Calculated properties

zinc germanium nitride (space group R3m) by MACE-MPA-0 (machine-learned potential) -> elastic constant C44 63.13 GPa, Poisson's ratio (Hill average) 0.278, longitudinal speed of sound in a polycrystal 6.618 km/s, transverse speed of sound in a polycrystal 3.669 km/s, elastic Debye temperature 529.6 K
Au1 Mn2 Ni1 Sb2 (space group R3m) by PET-OMat-S (machine-learned potential) -> elastic constant C44 29.43 GPa, Poisson's ratio (Hill average) 0.354, longitudinal speed of sound in a polycrystal 3.856 km/s, transverse speed of sound in a polycrystal 1.831 km/s, elastic Debye temperature 226.8 K
Cu1 Re1 (space group P4/mmm) by PET-OMAD-S (machine-learned potential) -> elastic constant C44 123.4 GPa, Poisson's ratio (Hill average) 0.388, longitudinal speed of sound in a polycrystal 4.638 km/s, transverse speed of sound in a polycrystal 1.988 km/s, elastic Debye temperature 283.6 K
Cd2 Mg1 Se4 Zn1 (space group P3m1) by MACE-MPA-0+D3(BJ) (machine-learned potential) -> elastic constant C44 11.32 GPa
Cr1 In1 O3 (space group R3c) by MACE-MPA-0 (machine-learned potential) -> elastic constant C44 84.96 GPa
K1 Li1 Nb1 O6 Ta1 (space group R3) by SevenNet-l3i5+D3(BJ) (machine-learned potential) -> elastic constant C44 18.14 GPa, Poisson's ratio (Hill average) 0.301, longitudinal speed of sound in a polycrystal 4.711 km/s, transverse speed of sound in a polycrystal 2.512 km/s, elastic Debye temperature 355.0 K
O6 Pb2 Sc1 V1 (space group P4/mmm) by PET-OMat-S (machine-learned potential) -> elastic constant C44 25.24 GPa
In3 P1 Sb2 (space group P3m1) by PET-MAD-S 1.6 (machine-learned potential) -> elastic constant C44 20.09 GPa
yttrium bismuthide (space group Fm-3m), keeping the YSb lattice by DFT (PBEsol) -> elastic constant C44 19.24 GPa, Poisson's ratio (Hill average) 0.292, longitudinal speed of sound in a polycrystal 3.799 km/s, transverse speed of sound in a polycrystal 2.058 km/s, elastic Debye temperature 223.6 K
L12 Ni₃Fe (space group Pm-3m) by DFT-LDA -> elastic constant C44 182.0 GPa, largest spin moment on one atom 2.791 μB, Poisson's ratio (Hill average) 0.300, longitudinal speed of sound in a polycrystal 6.794 km/s, transverse speed of sound in a polycrystal 3.632 km/s, elastic Debye temperature 556.9 K; vs expt.: C44 123 GPa (rectangular parallelepiped resonance), ordered moment 2.97 μB (Cu3Au type, for Fe, ordered, neutron diffraction); Ni3Fe (phase not stated): Debye temperature 400 K (calorimetric, approximate value, specific heat)
Al10 Nb1 W1 (space group P312) by PET-OMat-S (machine-learned potential) -> elastic constant C44 106.2 GPa
Au4 Co2 Fe1 (space group R-3m) by PET-OMat-S (machine-learned potential) -> elastic constant C44 34.26 GPa
Mn1 Ni3 Pt4 (space group P4mm) by PET-OMat-S (machine-learned potential) -> elastic constant C44 95.67 GPa, Poisson's ratio (Hill average) 0.312, longitudinal speed of sound in a polycrystal 4.245 km/s, transverse speed of sound in a polycrystal 2.218 km/s, elastic Debye temperature 309.0 K
MgCdCoO3 (space group P3m1) by MACE-MPA-0 (machine-learned potential) -> elastic constant C44 20.34 GPa
Ag1 Li1 O1 (space group R3m) by MACE-MPA-0 (machine-learned potential) -> elastic constant C44 17.36 GPa
NiAs-type AuSn by PET-OMat-S (machine-learned potential) -> elastic constant C44 20.48 GPa, Poisson's ratio (Hill average) 0.369, longitudinal speed of sound in a polycrystal 2.901 km/s, transverse speed of sound in a polycrystal 1.323 km/s, elastic Debye temperature 154.2 K; vs expt.: Poisson's ratio 0.3 (hexagonal, resonance)
B1 lutetium monosulfide by optB88-vdW -> elastic constant C44 20.81 GPa, Poisson's ratio (Hill average) 0.314, longitudinal speed of sound in a polycrystal 4.450 km/s, transverse speed of sound in a polycrystal 2.315 km/s, elastic Debye temperature 287.8 K
K1 S3 Ta1 (space group R3m) by PET-OMAD-S (machine-learned potential) (remark: doubtful) -> elastic constant C44 61.02 GPa, Poisson's ratio (Hill average) 0.275, longitudinal speed of sound in a polycrystal 5.581 km/s, transverse speed of sound in a polycrystal 3.109 km/s, elastic Debye temperature 366.8 K
Li2Al4PtNi (space group R-3m) by PET-OMat-S (machine-learned potential) -> elastic constant C44 54.83 GPa
Cl4 Cu1 K2 (space group P4/mmm) by PET-OMat-S+D3(BJ) (machine-learned potential) (remark: not the ground state) -> elastic constant C44 8.27 GPa, Poisson's ratio (Hill average) 0.252, longitudinal speed of sound in a polycrystal 3.356 km/s, transverse speed of sound in a polycrystal 1.933 km/s, elastic Debye temperature 209.5 K
Bi1 Fe2 O6 Sc1 (space group R3) by MACE-MPA-0 (machine-learned potential) (remark: not the ground state) -> elastic constant C44 51.08 GPa, Poisson's ratio (Hill average) 0.319, longitudinal speed of sound in a polycrystal 5.713 km/s, transverse speed of sound in a polycrystal 2.946 km/s, elastic Debye temperature 425.9 K
Fe1 Ni1 Pt2 (space group P-6m2) by SevenNet-l3i5 (machine-learned potential) -> elastic constant C44 63.88 GPa, Poisson's ratio (Hill average) 0.402, longitudinal speed of sound in a polycrystal 4.957 km/s, transverse speed of sound in a polycrystal 2.009 km/s, elastic Debye temperature 284.0 K
ordered Ge₀.₇Si₀.₃ (space group R3m) by Tersoff (force field) -> elastic constant C44 52.25 GPa, Poisson's ratio (Hill average) 0.218, Vickers hardness (empirical estimate) 8.605 GPa, longitudinal speed of sound in a polycrystal 5.914 km/s, transverse speed of sound in a polycrystal 3.553 km/s, elastic Debye temperature 418.8 K
LiAlS2 (space group R-3m) by PET-OMat-S (machine-learned potential) -> elastic constant C44 29.28 GPa, Poisson's ratio (Hill average) 0.220, longitudinal speed of sound in a polycrystal 6.978 km/s, transverse speed of sound in a polycrystal 4.180 km/s, elastic Debye temperature 546.2 K